In6P5As (C2), (100) surface, 12.5 Å film by r²SCAN+D3(BJ)-ATM -> E_vac − E_CBM 4.01 eV
NH4At (P-43m), (110) surface, 9.2 Å film by HSE06 -> E_vac − E_CBM 2.22 eV
Ga2NP (010) surface (Cm), film thickness 7.0 Å by r2SCAN -> E_vac − E_CBM 4.08 eV
GaIn2P2Sb (100) surface (I-4m2), film thickness 8.4 Å by HSE06 -> E_vac − E_CBM 3.75 eV
ordered WS1.4Se0.6 (Cm), free-standing 2D crystal, 1L by HSE06+D3(BJ) (remark: doubtful) -> E_vac − E_CBM 3.58 eV
BiO8SbSc2 (010) surface (Cmmm), film thickness 10.4 Å by PBEsol -> E_vac − E_CBM 6.78 eV
BiISe (P21/m), free-standing 2D crystal, 3 layers thick by rVV10 -> E_vac − E_CBM 4.89 eV [measured: BiISe (Pnma): electron affinity = 4.1 eV (film, UPS ionisation energy minus the measured optical gap)]
Cs2I3K (11-20) surface (P-3m1), film thickness 10.5 Å by EV93 -> E_vac − E_CBM 1.63 eV